Computed values

When CdMn2SnO6 (R3) is calculated with PBEsol+U, the largest local magnetic moment (spin contribution) is 4.560 μ_B.
We ran PET-OMAD-S (machine-learned potential) on Sn3SiO8 (Cmmm) and found that its GH is 102.1 GPa, its VRH-averaged elastic modulus E is 263.0 GPa, its Poisson's ratio (Voigt–Reuss–Hill average) is 0.288, its longitudinal sound speed in the polycrystalline material is 7.292 km/s, its vt (polycrystal) is 3.979 km/s and its θD from the mean sound velocity is 594.2 K.
When BaY (P-3m1) is calculated with HSE03+SOC, the DOS within ~0.2 eV of EF is 1.351 states/eV per atom.
We ran r2SCAN+D3(BJ) on InSe (C2/m) ((100) in-plane biaxial strain of -0.75%) (remark: doubtful: it relaxed to a cell whose proportions differ from the given one's by over 8%) and found that its strain-induced change in total energy is 0.526 meV atom⁻¹ and its mean biaxial stress (tension positive) is -0.425 GPa.
We ran DFT-r2SCAN on ZnIn2 (I4/mcm) and found that its ab-plane electron-phonon resistivity at 300 K is 12.87 micro-ohm cm, its phonon-limited resistivity along the c axis at 300 K is 11.99 micro-ohm cm, its λe-ph is 0.865 and its electron MFP at 300 K is 7.667 nm.
We ran DFT-HSE06 on SrCu2O3 (Cmmm) (under an applied pressure of 10 GPa) and found that its DOS within ~0.4 eV of EF is 0.228 states/eV per atom.
When V4Au (I4/m) is calculated with DFT-r2SCAN, the wavenumber of the lowest-lying optical phonon at the Brillouin zone centre (negative if imaginary) is 140.4 cm⁻¹.
When NbGe2 (Fddd) is calculated with PET-OMat-S (machine-learned potential), the wavenumber of the lowest-lying optical phonon at the Brillouin zone centre (negative if imaginary) is 102.8 cm⁻¹.
We ran PET-MAD-S 1.6 (machine-learned potential) on Nb3Ru2Cu (P4/mmm) (remark: without LO-TO splitting) and found that its maximum zone-center phonon frequency (no LO-TO splitting) is 197 cm⁻¹.
When Hf5NbAu2 (P-4m2) is calculated with r2SCAN+rVV10, the DOS within ~0.4 eV of EF is 0.741 states/eV per atom and the energy relative to the composition-weighted average of Nb3Au and Hf3Au in their Pm-3n forms is -22.12 meV atom⁻¹.
We ran DFT-PBEsol on LaMn2Sb2 (P-3m1) and found that its net magnetization is 0.00 Bohr magnetons per atom.
When Ag3Sc2InSe6 (C2/m) is calculated with DFT-r2SCAN, the effective mass of electrons is 0.62 m0.
When Ag2HgGeS3Te (Cm) is calculated with DFT-r2SCAN, the length of lattice vector a is 8.342 angstrom, the length of lattice vector b is 8.043 angstrom, the lattice constant c is 7.193 angstrom, the density is 5.924 g/cc, the average distance from each atom to its closest neighbor is 2.404 angstrom and the lattice angle β of the conventional cell is 124.1 °.
We ran HSE06+D3(BJ) on Hf4TiS6Se4 (P3m1) and found that its calculated band gap is 0.95 eV.
We ran HSE03 on Sn3Cu2In (P-6m2) (lattice fixed to that of Ag3Cu2In) and found that its DOS within ~0.2 eV of EF is 0.362 states/eV per atom.
We ran rVV10 on TeO2 (Pmc21) (remark: without LO-TO splitting) and found that its maximum zone-center phonon frequency (no LO-TO splitting) is 731 cm⁻¹. Experiment gives TeO2 (P41212) a highest zone-centre phonon of 786 cm⁻¹ (at 85 K, by Raman scattering, on a single crystal).
When CuAu2Zn (P4mm) is calculated with r2SCAN+rVV10, the E_form is -0.12 eV per atom.
We ran DFT-r2SCAN on NiAu5Sn6 (R-3) and found that its density is 11.10 g/cc, its average distance from each atom to its closest neighbor is 2.707 angstrom, its length of lattice vector a is 7.408 angstrom, its lattice constant c is 16.58 angstrom, its average distance between Au and its 8 nearest neighbours is 2.840 angstrom and its average distance between Ni and its 8 nearest neighbours is 2.689 angstrom.
When GaN (P42/mnm) is calculated with PET-MAD-S 1.6 (machine-learned potential), the average κL at 300 K is 126.6 W/(m·K), the lattice contribution to the thermal conductivity normal to the c axis at 300 K is 113.1 W/(m·K), the c-axis lattice thermal conductivity at 300 K is 153.6 W/(m·K) and the κl,avg (300 K, no isotope scattering) is 136.8 W/(m·K). When GaN (P63mc) is measured, the thermal conductivity is 195 W/(m K) (300 K, handbook value), the thermal conductivity is 2 W/(cm K) (single crystal, 1e+18 carriers per cm³, in the basal plane, 298 K, n-type, laser flash) and the thermal conductivity is 200 W/(m K) (along c).
When Li4AuBr5 (R3m) is calculated with vdW-DF-cx, the mean atomic volume is 26.7 Å^3/atom.
When Na2SiSO6 (R3) is calculated with DFT-HSE06, the calculated direct band gap is 6.464 eV.
When MgZnY (P-62m) is calculated with DFT-r2SCAN, the calculated band gap is 0.00 eV.
When Zr5NbAu2 (P-4m2) is calculated with DFT-PBEsol, the wavenumber of the lowest-lying optical phonon at the Brillouin zone centre (negative if imaginary) is 87.72 cm⁻¹.
When AgSbF6 (R-3) (under an applied pressure of 6 GPa) is calculated with DFT-r2SCAN, the wavenumber of the lowest-lying optical phonon at the Brillouin zone centre (negative if imaginary) is 77.50 cm⁻¹, the average electronic part of the relative permittivity is 2.483 and the polarization-averaged long-wavelength refractive index is 1.576.